CdHg3Mg4S2Se6 (Cm), -1% uniaxial strain along [010] by HSE06 => theoretical bandgap 1.2 eV
Pd-Ni-In compound Pd2Ni3In2 (#12), applied [100]–[010] shear of +3% by HSE06 => theoretical bandgap 0.0 eV
C7H6BrN3O4S2 (P1) by r2SCAN+D3(BJ)-ATM => theoretical bandgap 3.7 eV
In3Se2S (#156), external pressure of 1.5 GPa by HSE06+D3 => theoretical bandgap 1.3 eV
Zn3SnPb2As3Sb3 (Cm) by optB88-vdW => theoretical bandgap 0.0 eV
CB4Cl6O (#160) by SCAN0 => theoretical bandgap 6.5 eV
orthorhombic barium silicide, external pressure of 4 GPa by r2SCAN => theoretical bandgap 0.8 eV; vs experiment: BaSi2 (Pnma) at ambient pressure: band gap = 1.24 eV (diffuse reflectance)
Cr-Pd-Ag compound CrPd9Ag2 (#123), spins antiparallel between neighbouring (110) planes by MVS => theoretical bandgap 0.0 eV
Sc-Au-Al compound Sc2AuAl (#123), keeping the Sc2AuIn lattice by HSE06 => theoretical bandgap 0.0 eV
Ta2HfS2Se4 (#156) by HSE06+D3(BJ) => theoretical bandgap 0.0 eV
SrBi2O6 (strontium bismuth oxide) (#162), uniaxial strain ∥ [11-20]: +1% by evGW0@PBEsol => theoretical bandgap 2.8 eV; vs experiment: unstrained SrBi2O6 (P-31m): optical gap = 1.93 eV (diffuse reflectance)
indium monobismuthide (#187) by TM (remark: doubtful: it relaxed to a cell whose proportions differ from the given one's by over 8%) => theoretical bandgap 0.0 eV